Computed values

formula	symmetry	case	functional	result	observed
TlTa2S4	Imm2	-	r2SCAN+rVV10	calculated density 7.40 g/cc; energy relative to the most stable decomposition products -4 meV per atom; cohesive energy of the solid 5.63 eV per atom; DOS(E_F) 0.31 per eV per atom	-
SmTiCo11	Imm2	-	r²SCAN	volume per atom 12.5 Å^3/atom	-
ordered Mg0.8Cd0.2S	R3m, #160	-	r²SCAN	calculated density 2.65 g/cc; energy relative to the most stable decomposition products 29 meV per atom; cohesive energy of the solid 3.74 eV per atom	-
Ni7Ge	Fm-3m	(110) surface	r²SCAN	surface energy σ 2.28 J/m²	-
K3ScSi2O7	P6_3/mmc, #194	-	r2SCAN+rVV10	volume per atom 14.3 Å^3/atom	volume 14.28 Å³/atom (diffraction)
BaPb2Bi2	R-3m, #166	-	r²SCAN	bulk modulus B 28 GPa	-
NaInS2	R-3m, #166	start: r²SCAN	GW (G₀W₀@r2SCAN)	theoretical energy band gap 3.30 eV	band gap 2.3 eV
ScTi2Sn	Cmcm	face: (1 3 1)	r²SCAN	surface energy of the most stable (131) termination 1.50 J/m²	-
InSnSe3	P-31m, #162	-	HSE06+D3	theoretical energy band gap 0.65 eV	-
defect chalcopyrite zinc selenogallate	-	neutral vacant Ga site, Ga-rich	r²SCAN	formation energy 3.51 eV	-
Sc2RhGa	Fm-3m, #225	-	r2SCAN+rVV10	volume per atom 17.5 Å^3/atom	-
Zr2CoCuSn2	I-42d	-	r2SCAN+rVV10	ΔH_f -0.55 eV per atom	-